As measured, KN3 (I4/mcm) has a volume of 16.62 Å³/atom (diffraction). With WC, we obtain for KN3 (R-3m) an average volume per atom of 20.5 A^3/atom.
With r2SCAN+rVV10, we obtain for TaNi5 (Cmmm) ((001) in-plane biaxial strain of -2.25%) an average volume per atom of 11.2 A^3/atom.
Calculations on NiPtAu2 (P2/m) with EAM (force field) yield an average volume per atom of 15.0 A^3/atom.
Calculations on InAl3N4 (P3m1) ([0001] axis strained uniaxially by +3%) with r²SCAN yield an average volume per atom of 11.8 A^3/atom.